Computed values

Q: What does OFR2 give for NaCl-type manganese mononitride?
A: The volume is 8.8 Å³/atom.

Task: estimate the DFT (r2SCAN) result for CaCd3S4 (calcium cadmium sulfide) (Pm-3m).
Answer: volume 21.0 Å³/atom

Q: What does DFT (r2SCAN) give for MgTi2ON2 (P4/nmm)?
A: The volume is 9.5 Å³/atom.

Q: What does r2SCAN+rVV10 give for Na3Al14Ge2 (sodium aluminum germanide) (I4/mmm)?
A: The volume is 18.5 Å³/atom.

Q: What does r2SCAN+U give for BaW2O6 (barium tungsten oxide) (C2/m)?
A: The volume is 15.7 Å³/atom.

Q: What does DFT (r2SCAN) give for CaV3O6 (calcium vanadium oxide) (C2/m)?
A: The volume is 12.0 Å³/atom.

Task: estimate the DFT (LDA) result for Mg2RhGe (magnesium rhodium germanide) (P6_3/mmc).
Answer: volume 16.6 Å³/atom

Task: estimate the DFT (r2SCAN) result for Pa3Ge (Pm-3m).
Answer: volume 22.4 Å³/atom

Q: What does DFT (r2SCAN) give for Zn3Re4Si5O6N10 (R3m) (no spin)?
A: The volume is 9.7 Å³/atom.

Q: What does DFT (r2SCAN) give for TiW2O6 (titanium tungsten oxide) (P2_1/c)?
A: The volume is 10.8 Å³/atom.

Task: estimate the r2SCAN+rVV10 result for Al2Te2S (C2221).
Answer: volume 28.6 Å³/atom

Q: What does DFT (PBEsol) give for the Ti-W compound TiW3 (Fm-3m)?
A: The volume is 15.5 Å³/atom.

Q: What does r2SCAN+rVV10 give for Th11O12Te10 (I4/mmm)?
A: The volume is 21.1 Å³/atom.

Task: estimate the r2SCAN+U result for Ba2GaV2O9 (P21/m).
Answer: volume 14.7 Å³/atom

Task: estimate the hybrid DFT (HSE06) result for Gd7AlNbV7O32 (Cm).
Answer: volume 13.4 Å³/atom

Task: estimate the DFT (r2SCAN) result for thorium titanate (ThTi2O6) (C2/c).
Answer: volume 12.2 Å³/atom
As measured, it has a volume of 12.07 Å³/atom (diffraction).